Simulation summary

Task: estimate the HSE06 result for an aluminum-on-zinc substitution (Al<sub>Zn</sub>) (site 3 of 6) in MgZn<sub>6</sub>O<sub>7</sub> (space group Cm, no. 8) (1-in-18 replacement).
Answer: calculated widest gap near the Fermi level 2.565 eV and calculated gap between filled and empty levels 0.000 eV

Task: estimate the HSE06 result for a two-dimensional (2D) nanosheet of In<sub>3</sub>SeF<sub>7</sub>.
Answer: calculated widest gap near the Fermi level 4.284 eV and calculated gap between filled and empty levels 4.284 eV

As measured, undoped SnS (alpha-SnS, orthorhombic Pnma) has a band gap of 1.05 eV.
Task: estimate the HSEsol result for a cadmium-on-tin substitution (Cd<sub>Sn</sub>) in α-tin(II) sulfide (space group Pnma, no. 62) (1-in-16 replacement).
Answer: calculated widest gap near the Fermi level 1.382 eV and calculated gap between filled and empty levels 1.382 eV

Q: What does evGW0@r2SCAN give for an antimony-on-tellurium substitution (Sb<sub>Te</sub>) in Rb<sub>2</sub>NaLiTe<sub>2</sub> (space group P-4m2, no. 115) (1-in-8 replacement) (remark: doubtful)?
A: The calculated widest gap near the Fermi level is 1.624 eV.

Task: estimate the HISS result for Rh substituting for Mo in 3R-MoS2 (space group R3m) (14.3% Rh).
Answer: calculated widest gap near the Fermi level 0.779 eV, calculated gap between filled and empty levels 0.779 eV, net spin moment of the cell 3 μB and largest spin moment on one atom 0.471 μB

Task: estimate the HISS+SOC result for K substituting for Rb (5-fold site) in Rb2SiS3 (space group C2/m) (1 in 12).
Answer: calculated widest gap near the Fermi level 4.431 eV and calculated gap between filled and empty levels 4.431 eV

Q: What does GW (G0W0@r2SCAN) give for a tin-on-germanium substitution (Sn<sub>Ge</sub>) in GeSi<sub>6</sub> (space group R-3m, no. 166) (1-in-8 replacement)?
A: The calculated widest gap near the Fermi level is 0.883 eV and the calculated gap between filled and empty levels is 0.883 eV.

Measurements on SnBr2 (Pnma) find a band gap of 3.5 eV (single crystal, 300 K, optical absorption).
Q: What does DD-RSH-CAM give for SnBr<sub>2</sub> (stannous bromide) (space group P6<sub>3</sub>/m, no. 176)?
A: The calculated widest gap near the Fermi level is 3.817 eV and the calculated gap between filled and empty levels is 3.817 eV.

Task: estimate the MS1 result for SnGe<sub>2</sub>N<sub>4</sub> (space group I-42d, no. 122).
Answer: calculated widest gap near the Fermi level 1.349 eV and calculated gap between filled and empty levels 1.349 eV

Q: What does DD-RSH-CAM give for a neutral cadmium vacancy defect (Vac<sub>Cd</sub>) in Mg<sub>3</sub>CdSe<sub>4</sub> (space group P-43m, no. 215) (32-atom simulation cell)?
A: The calculated widest gap near the Fermi level is 2.516 eV, the calculated gap between filled and empty levels is 0.000 eV, the net spin moment of the cell is 2 μB and the largest spin moment on one atom is 0.283 μB.

Task: estimate the HSE12 result for Ca<sub>2</sub>GeO<sub>4</sub> (dicalcium germanate) (space group Fddd, no. 70).
Answer: calculated widest gap near the Fermi level 5.937 eV and calculated gap between filled and empty levels 5.937 eV

Q: What does LAK give for a neutral gallium vacancy defect (Vac<sub>Ga</sub>) in GaAl<sub>3</sub>As<sub>2</sub>P<sub>2</sub> (space group Pm, no. 6) (32-atom simulation cell)?
A: The calculated widest gap near the Fermi level is 1.302 eV and the calculated gap between filled and empty levels is 0.307 eV.

Q: What does HSE06 give for a neutral interstitial lithium atom (Li<sub>i</sub>) in SrZrTeO<sub>6</sub> (space group P312, no. 149) (27-atom simulation cell)?
A: The calculated widest gap near the Fermi level is 4.041 eV and the calculated gap between filled and empty levels is 0.000 eV.

Q: What does LDA give for a zinc-on-mercury substitution (Zn<sub>Hg</sub>) in Cd<sub>3</sub>HgS<sub>4</sub> (space group P-43m, no. 215) (1-in-4 replacement)?
A: The calculated widest gap near the Fermi level is 0.826 eV and the calculated gap between filled and empty levels is 0.826 eV.

In the lab, undoped YCuTe2 (low-temperature trigonal, P-3m1) shows a band gap of 0.6 eV (ceramic).
Q: What does HSE06 give for an antimony-on-tellurium substitution (Sb<sub>Te</sub>) (next to 2 Cu) in YCuTe<sub>2</sub> (space group P2/m, no. 10) (1-in-16 replacement)?
A: The calculated widest gap near the Fermi level is 0.624 eV and the calculated gap between filled and empty levels is 0.000 eV.

As measured, undoped Tl3NbS4 (I-43m) has an optical gap of 2.5 eV (optical transmittance edge).
Q: What does HSE06 give for a mercury-on-thallium substitution (Hg<sub>Tl</sub>) in Tl<sub>3</sub>NbS<sub>4</sub> (space group I-43m, no. 217) (8.33% Hg substitution)?
A: The calculated widest gap near the Fermi level is 1.280 eV, the calculated gap between filled and empty levels is 0.776 eV, the net spin moment of the cell is 1 μB and the largest spin moment on one atom is 0.357 μB.

Task: estimate the PBEsol result for S substituting for O (next to 4 Al) in MgAl2O4 (space group Cmcm) (2.5% S).
Answer: calculated widest gap near the Fermi level 4.410 eV and calculated gap between filled and empty levels 4.410 eV

Q: What does HSE06 give for LaScTl2Se4 (space group P2/m)?
A: The calculated widest gap near the Fermi level is 1.510 eV and the calculated gap between filled and empty levels is 1.510 eV.

Q: What does LDA give for a neutral selenium vacancy defect (Vac<sub>Se</sub>) (site 3 of 6) in In<sub>7</sub>GaSe<sub>6</sub>S<sub>2</sub> (space group P1, no. 1) (32-atom simulation cell)?
A: The calculated widest gap near the Fermi level is 0.414 eV and the calculated gap between filled and empty levels is 0.414 eV.

Q: What does vdW-DF-C09 give for a silver-on-aluminum substitution (Ag<sub>Al</sub>) (site 1 of 3) in Al<sub>4</sub>CO<sub>4</sub> (aluminium tetraoxycarbide) (space group Cmc2<sub>1</sub>, no. 36) (1-in-24 replacement)?
A: The calculated widest gap near the Fermi level is 3.052 eV and the calculated gap between filled and empty levels is 0.297 eV.

Experimentally, undoped MgGeP2 (sphalerite, F-43m) has a band gap of 2.0 eV.
Q: What does HSE06 give for a silver-on-germanium substitution (Ag<sub>Ge</sub>) in chalcopyrite magnesium germanium diphosphide (25% Ag substitution)?
A: The calculated widest gap near the Fermi level is 0.942 eV and the calculated gap between filled and empty levels is 0.000 eV.

Task: estimate the HSE06 result for a neutral chromium vacancy defect (Vac<sub>Cr</sub>) in Tl<sub>2</sub>Cr<sub>2</sub>PbO<sub>8</sub> (space group R-3m, no. 166) (26-atom simulation cell).
Answer: calculated widest gap near the Fermi level 2.404 eV and calculated gap between filled and empty levels 2.404 eV

Task: estimate the GW (G0W0@r2SCAN) result for MgZn2S2Se (space group Cm).
Answer: calculated widest gap near the Fermi level 3.498 eV and calculated gap between filled and empty levels 3.498 eV

Q: What does HSE06 give for Ga<sub>2</sub>B<sub>4</sub>As<sub>3</sub>Sb<sub>3</sub> (space group P3m1, no. 156)?
A: The calculated widest gap near the Fermi level is 0.920 eV and the calculated gap between filled and empty levels is 0.920 eV.

Task: estimate the HSEsol result for a sheet of TaMoReS6.
Answer: calculated widest gap near the Fermi level 1.562 eV and calculated gap between filled and empty levels 1.562 eV

Q: What does rev-vdW-DF2 give for Cd3SeTe2 (space group C222)?
A: The calculated widest gap near the Fermi level is 0.356 eV and the calculated gap between filled and empty levels is 0.356 eV.

Task: estimate the PBEsol+D3(BJ) result for Te substituting for Se (site 1 of 3) in Bi3AsSe3 (space group P21/m) (1 in 12) (remark: doubtful: the cells may differ in a second way, such as a distortion that only some of them made, so their differences needn't come from the stated change).
Answer: calculated widest gap near the Fermi level 0.534 eV and calculated gap between filled and empty levels 0.534 eV

Q: What does rSCAN give for a chlorine-on-selenium substitution (Cl<sub>Se</sub>) (site 1 of 2) in Zn<sub>3</sub>Se<sub>2</sub>Te (space group P3m1, no. 156) (1-in-8 replacement)?
A: The calculated widest gap near the Fermi level is 0.830 eV and the calculated gap between filled and empty levels is 0.000 eV.

Q: What does GFN1-xTB (tight binding) give for B substituting for C (next to 4 Si) in TiSi4C5 (space group Imm2) (1 in 25)?
A: The calculated widest gap near the Fermi level is 0.523 eV and the calculated gap between filled and empty levels is 0.000 eV.

Task: estimate the r2SCANh result for a sulfur-on-oxygen substitution (S<sub>O</sub>) (site 3 of 4) in γ-YDS (7.14% S substitution).
Answer: calculated widest gap near the Fermi level 5.849 eV and calculated gap between filled and empty levels 5.849 eV

Q: What does WC give for YLu<sub>2</sub>TaO<sub>7</sub> (space group Cmcm, no. 63)?
A: The calculated widest gap near the Fermi level is 3.266 eV and the calculated gap between filled and empty levels is 3.266 eV.

Experiment gives undoped SrTiO3 (I4/mcm) a band gap of 3.2 eV (single crystal, 4.2 K, spectroscopic ellipsometry).
Task: estimate the HSE06 result for a palladium-on-titanium substitution (Pd<sub>Ti</sub>) in antiferrodistortive strontium titanium oxide (1-in-8 replacement).
Answer: calculated widest gap near the Fermi level 2.574 eV and calculated gap between filled and empty levels 2.574 eV